Simulation summary

Within hybrid DFT (HSE06), a sheet of B1 N1 (P-6m2) (N = 4 layers) is found to have a computed direct gap E_g,dir of 5.819 eV. In the lab, B1 N1 (hexagonal (layered), P63/mmc) shows a smallest direct gap of 6.42 eV (film, 300 K, photocurrent excitation spectroscopy).

A sheet of S3 Se1 W2 (Pmc21) (layer count 1) was studied in HSEsol, where its computed direct gap E_g,dir equals 2.378 eV.

Within HSEsol, a (001)-oriented alpha-cristobalite SiO2 surface (10.7 Å slab) is found to have a computed direct gap E_g,dir of 5.375 eV. When bulk SiO2 (P42/mnm) is measured, the optical gap is 8.75 eV (single crystal, 290 K, optical absorption threshold).

Within rev-vdW-DF2, a (11-20)-oriented As2 Ga4 In1 P3 surface (R3m) (6.0 Å slab) is found to have a computed direct gap E_g,dir of 0.648 eV.

Within hybrid DFT (HSE06), a (11-20)-oriented surface of cadmium mercury telluride (CdHgTe2) (P3m1) (9.2 Å slab) is found to have a computed direct gap E_g,dir of 1.875 eV.

Within HSE06@PBE, the (11-20) surface of BaZrS3 (P3m1) (6.7 Å film) is found to have a computed direct gap E_g,dir of 2.968 eV. In the lab, bulk BaZrS3 (distorted perovskite, Pnma) shows a band gap of 1.83 eV (powder, diffuse reflectance and transmittance).

A (10-10)-oriented surface of magnesium zinc selenide (MgZnSe2) (R-3m) (5.5 Å slab) was studied in DFT (r2SCAN), where its computed direct gap E_g,dir equals 1.441 eV.

A (11-20)-oriented surface of indium aluminum oxide (InAlO3) (R3m) (6.5 Å slab) was studied in DFT (LDA), where its computed direct gap E_g,dir equals 1.548 eV.

A (11-20)-oriented surface of magnesium tin nitride (MgSnN2) (R3m) (5.1 Å slab) was studied in r2SCAN+D3(BJ), where its computed direct gap E_g,dir equals 0.446 eV. Measurements on bulk MgSnN2 (alloy, Fm-3m) find a band gap of 2.3 eV.

Within hybrid DFT (HSE06), the (11-20) surface of NaBiS2 (R-3m) (4.0 Å film) is found to have a computed direct gap E_g,dir of 3.360 eV. Measurements on NaBiS2 (alloy, Fm-3m) find a band gap of 1.4 eV (nanostructure, optical absorption).

Within DFT (PBE), a (001)-oriented surface of titanium oxide (TiO2) (Pnma) (4.5 Å slab) is found to have a computed direct gap E_g,dir of 2.118 eV. In the lab, bulk TiO2 (anatase, I41/amd) shows a smallest direct gap of 3.5 eV.

Within HSE06@PBE, a sheet of SnSSe (P3m1) (2 layers) is found to have a computed direct gap E_g,dir of 1.838 eV.

A (100)-oriented surface of indium aluminum phosphide (In2Al3P5) (Imm2) (4.0 Å slab) was studied in HSE06@PBE, where its computed direct gap E_g,dir equals 2.806 eV.

CsLiS (P63/mmc) was studied in HSE06@PBE, where its computed direct gap E_g,dir equals 3.253 eV.

The (001) surface of MgTa2O6 (P42/mnm) (13.8 Å film) was studied in DFT (LDA), where its computed direct gap E_g,dir equals 2.541 eV. In the lab, MgTa2O6 (P42/mnm) shows an optical gap of 4.28 eV (at an unstated temperature, from the absorption edge in transmission, on a single crystal).

The (11-20) surface of ZrSiC2 (P3m1) (6.6 Å film) was studied in DFT (PBEsol) (remark: doubtful: the cells may differ in a second way, such as a distortion that only some of them made, so their differences needn't come from the stated change), where its computed direct gap E_g,dir equals 0.695 eV.

a (11-20)-oriented N2 Si1 Zn1 surface (R-3m) (5.6 Å slab) was studied in DFT (PBEsol), where its computed direct gap E_g,dir equals 1.120 eV.

indium aluminum arsenide (In2AlAs3) (Imm2) was studied in hybrid DFT (HSE06), where its computed direct gap E_g,dir equals 1.213 eV.

The (10-10) surface of CdS (P63/mmc) (9.9 Å film) was studied in HSE06@PBE, where its computed direct gap E_g,dir equals 1.423 eV. Experimentally, bulk CdS (P63mc) has a band gap of 2.42 eV (bulk).

Within DFT (r2SCAN), a (110) film of SnPbS2 (about 12 Å thick ({100} on the underlying cubic axes)) is found to have a computed direct gap E_g,dir of 1.292 eV.

a (10-10)-oriented O6 Te1 W1 surface (R-3) (7.3 Å slab) was studied in HSEsol, where its computed direct gap E_g,dir equals 2.437 eV.

gallium scandium nitride (GaScN2) (R3m) was studied in hybrid DFT (HSE06), where its computed direct gap E_g,dir equals 3.473 eV.

Within DFT (PBE), the (11-20) surface of Al3SbAs2 (P3m1) (8.3 Å film) is found to have a computed direct gap E_g,dir of 1.194 eV.

Within DFT (PBE), a (11-20)-oriented trigonal LiNbO3 surface (7.7 Å slab) is found to have a computed direct gap E_g,dir of 2.875 eV. In experiments on bulk LiNbO3 (R3c), the smallest direct gap is 4.0 eV (single crystal, 298 K, direct transition).

Within HSE06@PBE, a sheet of Bi1 Sb1 Te3 (R3m) (N = 2 layers) is found to have a computed direct gap E_g,dir of 0.722 eV.

A sheet of S1 Se1 Zr1 (P-3m1) (N = 3 layers) was studied in hybrid DFT (HSE06), where its computed direct gap E_g,dir equals 1.979 eV.

Within PBE0@PBE, a (001) film of Ge1 O2 (approximately 11 Å thick, with Se on the outermost O sites) is found to have a computed direct gap E_g,dir of 3.145 eV.

A sheet of Pt1 S1 Se3 Sn1 (Pm) (N = 2 layers) was studied in hybrid DFT (HSE06), where its computed direct gap E_g,dir equals 1.677 eV.

Within PBE+D3, rock salt BaTe (Fm-3m) is found to have a computed direct gap E_g,dir of 1.980 eV.

Within HSE06@PBE, Ga3Al2Sb5 (Imm2) is found to have a computed direct gap E_g,dir of 1.174 eV. Experimentally, Al0.4Ga0.6Sb (alloy, F-43m) has a band gap of 1.16 eV (300 K, cast ingot, p-type 8.6e17 to 2.8e18 cm-3, optical).

Within PBE+D3, rock-salt CaSe (Fm-3m) is found to have a computed direct gap E_g,dir of 3.171 eV. In the lab, CaSe (Fm-3m) shows a smallest direct gap of 4.9 eV (NaCl structure, 2 K, at X).

a (100)-oriented O4 Si1 Ti1 surface (Cmmm) (12.5 Å slab) was studied in DFT (LDA), where its computed direct gap E_g,dir equals 1.104 eV.